DFT results

[HSE03] WZ aluminum arsenide: calculated band-gap energy = 2.25 eV; vs experimental value: AlAs (cubic, F-43m): band gap = 2.16 eV (indirect)
[HSEsol] (010) marcasite-type iron diselenide surface, film thickness 8.7 Å (remark: doubtful): calculated band-gap energy = 0.74 eV; vs experimental value: bulk FeSe2 (Pnnm): band gap = 0.9 eV
[PBE] trigonal Ga₃Al₂InN₆ (No. 157): calculated band-gap energy = 2.14 eV
[PBE] zinc-blende ZnSe (F-43m), (110) surface, 15.9 Å film: calculated band-gap energy = 1.63 eV; vs experimental value: ZnSe (F-43m): band gap = 2.7 eV (p-type)
[PBEsol] (10-11) rhombohedral RhPd surface (No. 166), film thickness 7.0 Å: calculated band-gap energy = 0.00 eV
[r²SCAN] orthorhombic Th₂Al₅Pt (No. 38): calculated band-gap energy = 0.00 eV
[HSE06] (100) tetragonal ordered Sc₀.₇₅Ga₀.₂₅N surface (No. 139), film thickness 11.2 Å: calculated band-gap energy = 2.00 eV
[HSE06@PBE] rhombohedral MgCdInGa₃O₈ (No. 160): calculated band-gap energy = 3.49 eV
[HSE06@PBE] ZnCdP2O6 (R3): calculated band-gap energy = 2.56 eV
[HSE06@PBE] (100) orthorhombic Ag₃Cl₂Br surface (No. 71), film thickness 8.0 Å: calculated band-gap energy = 2.56 eV
[GLLB-SC] rhombohedral YBiI₆ (No. 146): calculated band-gap energy = 4.51 eV
[PBE] (11-20) ferroelectric lithium niobate surface, film thickness 5.1 Å: calculated band-gap energy = 3.58 eV; vs experimental value: bulk LiNbO3 (R3c): optical gap = 3.9 eV (single crystal)
[PBE] (11-20) hexagonal MnNiAl surface (No. 194), film thickness 8.3 Å: calculated band-gap energy = 0.00 eV
[PBEsol] LiBeIrCu (F-43m), (110) surface, 7.8 Å film: calculated band-gap energy = 0.00 eV
[PBE0@PBE] SnPtS4 (Imma), (110) surface, 7.6 Å film: calculated band-gap energy = 1.97 eV
[RPBE] Hf2SnSiO8 (I-4m2): calculated band-gap energy = 3.65 eV
[PBE+rVV10L] (001) β-molybdenum digermanide surface, film thickness 4.1 Å: calculated band-gap energy = 0.00 eV; vs experimental value: bulk MoGe2 (phase not stated): band gap = 0 eV (metallic, no gap)
[LDA] (10-11) hcp aluminum surface, film thickness 10.9 Å: calculated band-gap energy = 0.00 eV; vs experimental value: bulk Al (phase not stated): band gap = 0 eV (a metal, no gap)
[LDA] orthorhombic WGeSi (No. 72): calculated band-gap energy = 0.00 eV
[PBEsol] monoclinic Mg₃Zn₂HgO₆ (No. 5): calculated band-gap energy = 0.94 eV
[r²SCAN] rhombohedral Li₂TaNbO₆ (No. 146): calculated band-gap energy = 4.51 eV
[r²SCAN0] YLuTa2O8 (P2): calculated band-gap energy = 6.88 eV
[LDA] Ga2SeS (Pmn21): calculated band-gap energy = 1.34 eV
[r²SCAN] PdTeSe (P3m1), (11-20) surface, 9.8 Å film: calculated band-gap energy = 0.00 eV
[PBEsol] monoclinic ZrSiO₄ (zirconium silicate) (No. 3): calculated band-gap energy = 4.54 eV; vs experimental value: ZrSiO4 (I41/amd): band gap = 7.1 eV (estimate from synchrotron-excited luminescence spectra)
[revPBE] tetragonal FeSe (iron selenide) (No. 129) (remark: doubtful): calculated band-gap energy = 0.00 eV
[PBE] (11-20) rhombohedral GaAlO₃ surface (No. 161), film thickness 7.3 Å: calculated band-gap energy = 2.23 eV; vs experimental value: GaAlO3 (alloy, R-3c): band gap = 6.45 eV (film, XPS energy-loss onset)
[LDA] (001) orthorhombic Sc₂AlAs₃ surface (No. 71), film thickness 5.7 Å: calculated band-gap energy = 0.00 eV
[PBE0@PBE] (11-20) rhombohedral Li₂NbBiO₆ surface (No. 148), film thickness 5.3 Å: calculated band-gap energy = 3.20 eV
[GLLB-SC] SnGeS3 (P21/c): calculated band-gap energy = 1.98 eV; vs experimental value: band gap = 2.23 eV
[r²SCAN] monoclinic Y₄TaSbNb₂O₁₆ (No. 5): calculated band-gap energy = 3.78 eV
[LDA] InSe (R3m), sheet, 1 layer: calculated band-gap energy = 1.54 eV; vs experimental value: InSe (layered, R3m): band gap = 1.25 eV (few layers, 300 K, photocurrent spectroscopy)